With r²SCAN, we obtain for monoclinic Si₄Ge₂CSn (Pm) (remark: doubtful: the cell and its end members may not have kept one structure) an energy of mixing from Si4Ge3Sn and Si4C3Sn in the Pm structure of 20.07 meV/atom. With DFT-LDA, we obtain for a neutral N monovacancy (next to 3 Ga and 1 In) in trigonal InGaAlN₃ (P3m1) (24-atom simulation cell) a computed widest gap near the Fermi level of 0.931 eV and a computed gap between filled and empty levels of 0.000 eV. With HSE06@PBE, we obtain for the (010) surface of HfZrO4 (P21/m) (3.6 Å film) a computed band gap of 5.54 eV. Calculations on P replacing O (site 1 of 2) in tetragonal HfZrGe₂O₈ (I4̄) (1-in-16 replacement) with GGA-PBEsol yield a net spin moment of the cell of 0.999 μB and a largest spin moment on one atom of 0.128 μB. With HSE06@PBE, we obtain for a (110) thin film of GaAs (ca. 8 Å thick, outermost arsenic exchanged for antimony) an ionization energy of 4.72 eV. Calculations on monoclinic Cr₅Te₈ with GGA-PBEsol yield a lattice constant a of 11.89 Å, a lattice constant b of 7.768 Å, a lattice constant c of 8.914 Å, a density of 6.862 g/cm³, a mean distance to the nearest neighbour of 2.676 Å and a β of the conventional cell of 131.2 °. Calculations on Ga replacing Ge in orthorhombic SnGeSiN₄ (Imma) (1-in-4 replacement) with r²SCAN yield a computed widest gap near the Fermi level of 2.035 eV and a computed gap between filled and empty levels of 0.000 eV. Calculations on a 2D sheet of 1T-HfS₂ (P3̄m1) (2L) with PBE+D3(BJ) yield a hole mass (harmonic mean over directions) of 0.260 m_e. With DFT-LDA, we obtain for a 2D sheet of monoclinic Ga₂Te₂ClI (P2/m) (4L) (remark: doubtful) a mean electron mass of 0.30 m_e. Calculations on a 2D sheet of β-GaTe (3L) with PBE+D3(BJ) yield a computed smallest direct gap of 1.054 eV. Experimentally, GaTe (P63/mmc) has a smallest direct gap of 1.45 eV (film, optical transmission). Calculations on a (001) thin film of SiO₂ (thickness ≈ 9 Å) with r²SCAN yield an ionization energy of 8.41 eV. With GGA-PBEsol, we obtain for delafossite YCuO₂ (R3̄m) an energy of formation of -2.45 eV/atom. With GGA-PBEsol, we obtain for the (112̄0) surface of rhombohedral HfTaC₂ (R3̄m) (8.0 Å slab) a work function of 3.76 eV. Calculations on a 2D sheet of monoclinic ZrSnSe₄ (P2/m) (2L) with PBE+D3(BJ) yield a cleavage energy of 0.42 J/m2. Calculations on a sheet of SnPtS4 (P2/m) (3 layers) with PBE+D3(BJ) yield a mean distance to the nearest neighbour of 2.427 Å, a height between the outermost atoms of 13.50 Å and a mean spacing of the layers of 5.343 Å. With rev-vdW-DF2, we obtain for the (001) surface of orthorhombic HfTa₂C₃ (Cmcm) (6.7 Å slab) a computed band gap of 0.00 eV. Calculations on GaAl5As6 (Pmm2) with GFN1-xTB (tight binding) yield a volume of 22.0 Å³/atom. With GGA-PBE, we obtain for the (100) surface of orthorhombic TiMo (Cmmm) (7.9 Å slab) a mean distance to the nearest neighbour of 2.600 Å, a distance between the film's outermost nuclei of 6.250 Å and a shortest distance between two atoms of 2.544 Å. With HSEsol, we obtain for the (010) surface of monoclinic Cu₂GeS₃ (Cc) (11.2 Å slab) a computed smallest direct gap of 1.534 eV. As measured, bulk Cu2GeS3 (Cc) has a band gap of 1.59 eV (exciton photoluminescence). Calculations on a (10-11) film of LiNbO3 (about 9 Å thick, with S for the outermost O) with DFT-LDA yield an ionization energy of 7.16 eV. With DFT-LDA, we obtain for Bi replacing Te (site 2 of 2) in trigonal Zr₂SSe₂Te (P3m1) (1-in-8 replacement) (remark: doubtful: it includes the strain energy of another functional's geometry) a substitution energy of 0.88 eV. With r²SCAN, we obtain for a neutral Ta vacancy in TaNbO5 (P21/m) (28-atom cell, from the pure elements) (remark: doubtful: it includes the strain energy of another functional's geometry) a defect formation energy of 14.58 eV. Calculations on the (010) surface of orthorhombic TaWMo (Fmm2) (11.5 Å slab) with GGA-PBE yield a surface energy of 2.83 J/m2. With GGA-PBEsol, we obtain for Pb replacing Ge (site 1 of 2) in hexagonal SiGe (P6₃mc) (1-in-16 replacement) a substitution energy of 1.26 eV. Calculations on a (100) film of ZnO (about 11 Å thick, with Cd for the outermost Zn) with HSEsol yield a computed smallest direct gap of 2.119 eV. Calculations on Sb replacing Sn in rhombohedral CaSnF₆ (R3̄) (1-in-4 replacement) with revPBE (remark: doubtful: it includes the strain energy of another functional's geometry) yield a substitution energy of 1.94 eV. Calculations on neutral H at an interstitial site in rhombohedral InGaAl₂Se₆ (R3) (relative to the pure elements, supercell of 30 atoms) with MS2 (remark: doubtful: it includes the strain energy of another functional's geometry) yield a defect formation energy of 1.36 eV. With r²SCAN, we obtain for neutral antisite Nb on the Ti sublattice in monoclinic TiNb₂TaC₄ (P2/m) (32-atom simulation cell) a density of states within about 0.4 eV of the Fermi level of 0.326 states/eV per atom. Calculations on trigonal Ga₆AsP₂Sb₃ (P31m) with PET-OMat-S (machine-learned potential) yield an energy of formation of -0.20 eV/atom. With r²SCAN, we obtain for monoclinic GaAl (C2/m) a density of states within about 0.2 eV of the Fermi level of 0.367 states/eV per atom and a mean Fermi velocity of 13.38 10⁵ m/s. With GGA-PBE, we obtain for tetragonal InBN₂ (P4̄m2) (remark: doubtful: it includes the strain energy of another functional's geometry) an energy of mixing from BN and InN in the F-43m structure of 614.8 meV/atom. With GGA-PBEsol, we obtain for Fe replacing Mn in rutile-type MnF₂ (1-in-8 replacement) a substitution energy of 1.19 eV.